Calculated properties

With HSE06+D3, we obtain for At2 Mg1 in P4_2/nmc, #137 a V/N of 44.7 Å^3/atom.
Calculations on Pb1 Se1 in R-3m, #166 with PBEsol yield a V/N of 28.4 Å^3/atom. In the lab, Pb1 Se1 (Fm-3m) shows a volume of 28.71 Å³/atom (diffraction).
With vdW-DF3-opt2, we obtain for Na2NiPd2Se4 in Fmmm a V/N of 21.7 Å^3/atom.
Calculations on B1 Ca3 N3 in P4/mmm, #123 with PBEsol yield a V/N of 14.3 Å^3/atom. Measurements on it find a volume of 14.78 Å³/atom (diffraction).
With optB88-vdW, we obtain for SrCaMgN6C6O6 in R3 a V/N of 10.3 Å^3/atom.
Calculations on Ca1 S3 Sn1 in Pnma, #62 with PBEsol yield a V/N of 21.9 Å^3/atom.
With HISS, we obtain for As1 Ge2 Mg2 P3 in C2, #5 a V/N of 22.3 Å^3/atom.
Calculations on O9 Y1 Zr4 in P1, #1 (at 5 GPa) with PET-OMat-S (machine-learned potential) yield a V/N of 12.1 Å^3/atom.